Computed values

When InGa2B2P5 (#119) is calculated with DFT-PBEsol, the V/N is 17.2 Å3/atom.
We ran PET-OMat-S (machine-learned potential) on LiNbCl6 (lithium hexachloroniobate) (#148) (-1.6% uniaxial strain along [0001]) and found that its V/N is 25.7 Å3/atom.
When Mo6PtAl (#200) is calculated with DFT-PBEsol, the V/N is 15.1 Å3/atom.
We ran EAM (force field) on CoPt3Cu3 (#44) (+1.5% biaxial strain in the (001) plane) and found that its V/N is 13.2 Å3/atom.
We ran vdW-DF-cx on WC-type tungsten mononitride and found that its V/N is 10.1 Å3/atom. Measurements on it find a volume of 10.23 Å³/atom (diffraction).
We ran SevenNet-l3i5 (machine-learned potential) on ordered Ga0.5Al0.5P (#31) and found that its V/N is 20.8 Å3/atom.
When β-trigermanium tetranitride (+0.8% uniaxial strain along [0001]) is calculated with DFT-r2SCAN, the V/N is 12.4 Å3/atom.
We ran MACE-MPA-0+D3(BJ) (machine-learned potential) on TiSiO4 (P63mc) and found that its V/N is 20.7 Å3/atom.
We ran rev-vdW-DF2 on NbWS4 (P-6m2) and found that its V/N is 18.6 Å3/atom.
When InGaScAlO6 (#8) (at 2.5 GPa) is calculated with DFT-PBE, the V/N is 12.0 Å3/atom.
We ran DFT-PBEsol on Na3TaNb2O9 (Amm2) and found that its V/N is 12.3 Å3/atom.
We ran PET-OMAD-S (machine-learned potential) on LiGe2N3 (#36) and found that its V/N is 11.1 Å3/atom.
When hexagonal hafnium diboride is calculated with PET-OMAD-S (machine-learned potential), the V/N is 9.8 Å3/atom. In the lab, it shows a volume of 9.90 Å³/atom (diffraction).
We ran PET-OMAD-S (machine-learned potential) on SnSi3 (P3m1) (-1.6% uniaxial strain along [11-20]) and found that its V/N is 23.1 Å3/atom.
When Al4Sb3N (P-43m) is calculated with DFT-r2SCAN, the V/N is 23.1 Å3/atom.
We ran PBEsol+D3 on NaO3Cl (P21/m) and found that its V/N is 13.1 Å3/atom. Experimentally, NaO3Cl (P21/c) has a volume of 14.67 Å³/atom (diffraction).